Computed values

HSE gives orthorhombic LiCu3 (space group No. 25) an average DOS within approximately ±0.2 eV of the Fermi level of 0.223 states/eV per atom.
GGA-PBEsol gives tetragonal BaO2 (space group I4/mmm) (-1.5% uniaxial strain along [110]) (remark: without LO-TO splitting) a highest optical phonon frequency at Γ of 918 cm-1. When unstrained BaO2 (I4/mmm) is measured, the highest zone-centre phonon is 843 cm⁻¹ (powder, Raman).